We ran HSE06 hybrid DFT on tellurium in P3₁21, trigonal and found that its computed widest gap near the Fermi level is 0.953 eV and its computed gap between filled and empty levels is 0.953 eV. Experiment gives it a band gap of 0.33 eV.

When yttrium at the scandium position (Y_Sc) in TaScN₂ in P6₃/mmc, hexagonal (on 1 of 8 sublattice sites) is calculated with DFT (PBEsol), the substitution energy is 1.1 eV.

We ran MVS on silver at the indium position (Ag_In) in blue gold (In₂Au) (with 6.25% silver) and found that its density of states within about 0.4 eV of the Fermi level is 0.312 states/eV per atom.

We ran r2SCAN meta-GGA on Pt substituting for Ni (4-fold site) in Y2Ni3MnGe4 in C222 (1 in 9) (remark: not the ground state) and found that its lattice constant a is 5.727 Å, its lattice constant b is 5.731 Å, its lattice constant c is 10.03 Å, its mean distance from the doped site to its 4 nearest neighbours is 2.584 Å and its change in volume per atom is 0.955 %.

When a (110) slab of HgIn₄Se₃ in Pmn2₁, orthorhombic (12.0 Å thin film) is calculated with r2SCAN meta-GGA, the ionization potential is 4.4 eV.

We ran MS1 on a (110) slab of CsBr₂ in I4/mmm, tetragonal (13.8 Å thin film) and found that its electron affinity is 3.1 eV.

We ran HSE06 hybrid DFT on a (100) slab of CoFe₅Mn₂ in I4mm, tetragonal (7.9 Å thin film) and found that its computed band gap is 0.0 eV.

When silicon at the antimony position (Si_Sb) (site 1 of 4) in ordered In₀.₇₅Al₀.₂₅As₀.₅Sb₀.₅ in Cm, monoclinic (on 1 of 8 sublattice sites) is calculated with rev-vdW-DF2 (remark: doubtful: it includes the strain energy of another functional's geometry), the substitution energy is 0.9 eV.